{"compound": "NaBiHf2O6", "space_group": "R3, no. 146", "method": "HSE", "a [angstrom]": 5.704, "unit cell dimension c [angstrom]": 14.35}
{"compound": "RbTe", "space_group": "Pbam, no. 55", "method": "r²SCAN", "a [angstrom]": 5.894, "unit cell dimension b [angstrom]": 11.19, "unit cell dimension c [angstrom]": 4.887, "observed": "a = 11.151, b = 5.854, c = 4.821 Å (Rietveld refinement of powder diffraction data, on the paper's own axes)"}
{"compound": "CsAgCl3", "space_group": "I4/mmm, no. 139", "system": "Rb_Cs, 1 of 6 replaced", "method": "r²SCAN", "a [angstrom]": 7.238, "unit cell dimension c [angstrom]": 10.51, "relative variation of the volume per atom [%]": -0.761}
{"compound": "In6P5As", "space_group": "Pm", "system": "Se substituting for As, 1 in 4", "method": "r²SCAN", "a [angstrom]": 7.294, "unit cell dimension b [angstrom]": 4.206, "unit cell dimension c [angstrom]": 10.33, "mean distance between the dopant and its 4 nearest neighbours [angstrom]": 2.729, "relative variation of the volume per atom [%]": 0.881}
{"compound": "CdZnSnO4", "space_group": "Pmma", "system": "Cl substituting for O (5-fold site), 6.25% Cl", "method": "r²SCAN", "a [angstrom]": 6.375, "unit cell dimension b [angstrom]": 3.303, "unit cell dimension c [angstrom]": 8.909, "relative variation of the volume per atom [%]": 3.686}
{"compound": "Cu2HgSiSeTe3", "space_group": "Cm, no. 8", "system": "Zn_Hg, 1 of 4 replaced", "method": "r²SCAN", "a [angstrom]": 8.479, "unit cell dimension b [angstrom]": 8.517, "unit cell dimension c [angstrom]": 7.156, "mean distance between the dopant and its 4 nearest neighbours [angstrom]": 2.660, "relative variation of the volume per atom [%]": -1.360}
{"compound": "Ba8V7O22", "space_group": "R-3m, no. 166", "system": "Mo_V (site 4 of 4), 1 of 7 replaced", "method": "r²SCAN", "a [angstrom]": 5.798, "unit cell dimension c [angstrom]": 57.62, "mean distance between the dopant and its 4 nearest neighbours [angstrom]": 1.808, "relative variation of the volume per atom [%]": 1.056}
{"compound": "Mg5Au3", "space_group": "I4/mcm, no. 140", "method": "r²SCAN", "a [angstrom]": 10.60, "unit cell dimension c [angstrom]": 5.338}
{"compound": "PtPd2Al", "space_group": "Fmmm, no. 69", "system": "Pb_Al, 1 of 8 replaced", "method": "r²SCAN", "a [angstrom]": 7.705, "unit cell dimension b [angstrom]": 7.723, "unit cell dimension c [angstrom]": 8.039, "mean distance between the dopant and its 12 nearest neighbours [angstrom]": 2.861, "relative variation of the volume per atom [%]": 2.166}
{"compound": "Ta2V2C3", "space_group": "P-1, no. 2", "system": "Nb_Ta, 1 of 10 replaced", "method": "r²SCAN", "a [angstrom]": 3.066, "unit cell dimension b [angstrom]": 5.202, "unit cell dimension c [angstrom]": 5.380, "mean distance between the dopant and its 5 nearest neighbours [angstrom]": 2.208, "relative variation of the volume per atom [%]": 0.105}
{"compound": "ScNi5Ga7", "space_group": "Imm2, no. 44", "method": "r²SCAN", "a [angstrom]": 4.987, "unit cell dimension b [angstrom]": 8.489, "unit cell dimension c [angstrom]": 8.252}
{"compound": "Fe6IrSn", "space_group": "C2/m, no. 12", "method": "r²SCAN", "a [angstrom]": 7.276, "unit cell dimension b [angstrom]": 4.203, "unit cell dimension c [angstrom]": 7.376, "crystal density [g/cc]": 10.07, "average nearest-neighbor distance [angstrom]": 2.536, "mean nearest-neighbour (NN) distance of tin for a coordination number of 8 [angstrom]": 2.633}